## Pd4GaSi (Pnma)
DFT (r2SCAN) results
calculated density: 9.94 g/cm3
energy above the convex hull of competing phases: -4 meV per atom
cohesive energy per atom: 4.65 eV atom⁻¹
electronic DOS g(EF): 0.31 per eV per atom

## epsilon-Ag₃Sn, interstitial Zn
DFT (r2SCAN) results
binding energy of a single interstitial Zn atom: -1.62 eV
insertion voltage for a single Zn atom: -0.81 V
relaxation volume of one Zn interstitial: 26.9 Å^3
change in total cell magnetisation on addition of one zinc atom: 0.00 μ_B

## BiSbTe3 (R3m)
r2SCAN+D4 results
shear modulus: 18 GPa
tensile modulus: 44 GPa

## Cd₁₅TaO₈Te₈ (P1, triclinic)
DFT (r2SCAN) results
E_f: -0.8 eV atom⁻¹

## YbNi2 (Fd-3m)
DFT (r2SCAN) results
net magnetic moment μ: 0.2 μB per atom

## ZrMn₂(21-30) slab (P6₃/mmc, hexagonal)
DFT (r2SCAN) results
specific surface energy: 2.0 J/m2

## In6S7 (P21/m)
DFT (r2SCAN) results
calculated density: 4.98 g/cm3
energy above the convex hull of competing phases: 23 meV per atom
cohesive energy per atom: 3.39 eV atom⁻¹

## CsCl-type ScPd, spin polarisation off
DFT (r2SCAN) results
volume: 18 Å³ per atom
lab value: ScPd (Pm-3m): volume 17.69 Å³/atom (diffraction)

## Sr₂₃Hf₄VO₃₂ (Cmmm, orthorhombic)
r2SCAN0 results
calculated density: 5.40 g/cm3
energy above the convex hull of competing phases: 40 meV per atom

## arsenopyrite-type RuSbS
derived from a search for surface states (r2SCAN) results
remark: may differ on a face or cut of like energy
fraction of the bulk semilocal band gap retained at the surface: 32 %

## TiSn₂ (Fddd, orthorhombic)
DFT (r2SCAN) results
E_f: -0.2 eV atom⁻¹

## sodium zinc orthosilicate (Na₂ZnSiO₄) (Pc, monoclinic)
DFT (r2SCAN) results
shear modulus: 35 GPa
tensile modulus: 91 GPa

## ZnNiAl₄O₈ (R3m, rhombohedral)
DFT (r2SCAN) results
E_f: -2.8 eV atom⁻¹

## AgCdInSe3 (I-42d)
hybrid DFT (HSE06) results
calculated energy gap: 1.1 eV

## In₁₈Mo₂SeO₃₆ (P-3, trigonal)
hybrid DFT (HSE06) results
volume: 12 Å³ per atom

## SmPdSn(201) slab (Pnma, orthorhombic)
DFT (r2SCAN) results
E_vac − EF: 3.5 eV

## celestine (strontium sulphate) (Pnma, orthorhombic)
r2SCAN, with faces that a learned potential relaxed and DFT didn't results
5 nm particle formation energy from slabs optimized with a machine learning potential rather than DFT: -2.362 eV atom⁻¹

## scandium orthoniobate (ScNbO₄) (C2/m, monoclinic), (001) slab, slab: large
DFT (r2SCAN) results
E_ads of H₂O (r2SCAN): -0.70 eV
E_ads of NH₃ (r2SCAN): -0.77 eV
r2SCAN adsorption energy difference (H₂O minus NH₃): 0.070 eV

## Y2Co7 (R-3m), (0001) surface
DFT (r2SCAN) results
specific surface energy: 1.6 J/m2

## Mg₄HgSe₅(11-20) slab (P3m1, trigonal)
the study of adsorption in HSE06 (starting from r2SCAN+rVV10's structures) results
ΔE_ads(CO) at the HSE06 level: -0.38 eV

## Y₃GaO (Cmcm, orthorhombic)
DFT (r2SCAN) results
largest atomic magnetic moment: 0.11 μ_B
magnetic polarization J: 0.00 T
magnitude of the spin polarisation P at the Fermi energy: 0.00 %

## CaGa₂P₂ (P6₃/mmc, hexagonal)
r2SCAN+rVV10 results
calculated density: 3.87 g/cm3
energy above the convex hull of competing phases: -35 meV per atom
cohesive energy per atom: 3.89 eV atom⁻¹
lab value: density 3.853 g/cm³ (hexagonal, single crystal, 200 K, X-ray density)

## YbHf2Zr2N4 (C2/m)
DFT (r2SCAN) results
calculated density: 10.48 g/cm3
cohesive energy per atom: 6.76 eV atom⁻¹
electronic DOS g(EF): 0.418 per eV per atom

## cobalt cyanamide (CoCN₂) (P6₃/mmc, hexagonal), interstitial O
DFT (r2SCAN) results
remark: with a doubt in its output
binding energy of a single interstitial O atom: -0.60 eV

## La₂Cu₂Ag(111) slab (Cmmm, orthorhombic)
DFT (r2SCAN) results
E_vac − EF: 3.0 eV

## Rb3NaRu2O8 (P-3m1)
r2SCANh results
net magnetic moment μ: 0.0 μB per atom

## Sc₃S(021) slab (Cmcm, orthorhombic)
r2SCAN+rVV10 results
specific surface energy: 1.3 J/m2

## hexagonal hafnium diboride
DFT (r2SCAN) results
volume: 10 Å³ per atom
lab value: volume 9.90 Å³/atom (diffraction)

## Mg3BN3 (P63/mmc)
hybrid DFT (HSE06) results
calculated min. direct gap: 2.56 eV

## Co₂Ni₅ (C2/c, monoclinic)
r2SCAN+rVV10 results
calculated density: 9.33 g/cm3
energy above the convex hull of competing phases: 30 meV per atom
cohesive energy per atom: 4.92 eV atom⁻¹
electronic DOS g(EF): 1.08 per eV per atom

## monoclinic As2Se3 (P21/c), Be on As's site
r2SCAN+rVV10, against HSE06's band edges results
acceptor transition level relative to the valence band maximum: 0.48 eV
distance of the deepest charge transition level from the closer band edge: 0.48 eV
defect luminescence band maximum: 1.24 eV
classical carrier capture barrier ΔEb: 1.39 eV

## Mg3Sb2 (Ia-3)
DD-r2SCANH with spin-orbit coupling results
Eg^dir − Eg (DD-r2SCANH): 0.00 eV